V4SeTe7 in P3m1, #156
functional: vdW-DF2
volume: 29.8 Å³/atom

MgCd3Ti4Bi4 in Amm2
functional: r2SCAN-L
volume: 23.0 Å³/atom

MnSnSe4 in P2/m, spins 90° spiral
functional: hybrid DFT (HSE06)
density of states within about 0.4 eV of the Fermi level: 0.175 states/eV per atom
largest spin moment on one atom: 3.694 μB

CaAl2ZrO6 in R3, #146
functional: B1WC
calculated band gap: 6.01 eV

Al2In4SbPAs4 in Cm
functional: DFT (r2SCAN)
formation energy: -0.42 eV/atom

Ta5Cr3 in P4/mmm, #123
functional: OFR2
density of states within about 0.2 eV of the Fermi level: 1.190 states/eV per atom

Ag in Im-3m
functional: hybrid DFT (HSE06)
calculated band gap: 0.00 eV
experiment: Ag (Fm-3m): band gap 0 eV (a metal, no gap)

CaInAlSe4 in I-4, #82
functional: SevenNet-0 (machine-learned potential)
remark: doubtful: it relaxed to a cell whose proportions differ from the given one's by over 8%
shear modulus (Hill average): 6.79 GPa
Young's modulus (Hill average): 18.38 GPa
elastic constant C11: 37.43 GPa
elastic constant C12: 14.77 GPa
elastic constant C13: 19.25 GPa
elastic constant C33: 19.66 GPa

AlGa2N3 in P-3m1, #164
functional: DFT (LDA)
volume: 15.2 Å³/atom

HgZn4S2Te3 in R3m, +1% biaxial strain in the (0001) plane, other dimensions held
functional: BEEF-vdW
calculated band gap: 0.00 eV

Mn2W3Sn in Cmmm, #65
functional: PBEsol+SOC
remark: doubtful: the result may owe much to the strain of another method's geometry
net magnetic moment: 0.37 μB/atom

CdTeMoO6 in P-42_1m, #113, +3% [110] uniaxial strain, lateral dimensions fixed
functional: hybrid DFT (HSE06)
calculated band gap: 4.34 eV
experiment: unstrained CdTeMoO6 (tetragonal, P-421m): band gap 3.59 eV

NbW2Al in P4/mmm, P4/mmm order with 67% unlike pairs
functional: DFT (PBEsol)
density of states within about 0.4 eV of the Fermi level: 0.753 states/eV per atom
energy relative to the I4/mmm order: -64.47 meV/atom

Ag10Au2In3Ga in Pmmm, #47
functional: MACE-MPA-0 (machine-learned potential)
lowest optical phonon at the zone centre (negative if imaginary): 36.80 cm⁻¹

KRbSe2O8F2 in P1
functional: DFT (PBEsol)
calculated band gap: 3.02 eV

NiCu6Zn in P4/mmm, #123
functional: SevenNet-0 (machine-learned potential)
lowest optical phonon at the zone centre (negative if imaginary): 83.54 cm⁻¹

InGa5N5As in P3m1
functional: hybrid DFT (HSE06)
calculated band gap: 0.00 eV

MnIr3Al2 in P-3m1, spins parallel
functional: DFT (PBEsol)
largest spin moment on one atom: 3.368 μB
density of states within about 0.4 eV of the Fermi level: 0.348 states/eV per atom
spin polarisation near the Fermi level: 75.85 %

Co2NiGa in P4/mmm, #123, constrained to the Pt2NiGa lattice
functional: SCAN
calculated band gap: 0.00 eV

MgHg4S2Se3 in R3m, #160, biaxial ε∥ = -0.75%, (0001) plane
functional: DFT (PBEsol)
energy relative to the unstrained cell: 0.868 meV/atom
mean in-plane stress, positive in tension: -0.661 GPa

MgInSnSb in P4mm, #99, +1.5% [001] uniaxial strain, lateral dimensions fixed
functional: WC
remark: doubtful
density of states within about 0.2 eV of the Fermi level: 0.408 states/eV per atom
mean Fermi velocity: 9.222 10⁵ m/s

PbGe4SiN8 in I-4, #82, -1.6% [001] uniaxial strain
functional: DFT (r2SCAN)
energy relative to the unstrained cell: 1.501 meV/atom
uniaxial stress, positive in tension: -2.373 GPa

Nb8Os in I4/mmm, #139
functional: DFT (r2SCAN)
density: 9.884 g/cm³
mean distance to the nearest neighbour: 2.798 Å
lattice constant a: 9.811 Å
lattice constant c: 3.258 Å
mean distance from the Os site to its 8 nearest neighbours: 2.784 Å

Y5CoAg4 in P4/mmm
functional: hybrid DFT (HSE06)
density of states within about 0.2 eV of the Fermi level: 0.558 states/eV per atom
spin polarisation near the Fermi level: 2.98 %
largest spin moment on one atom: 1.776 μB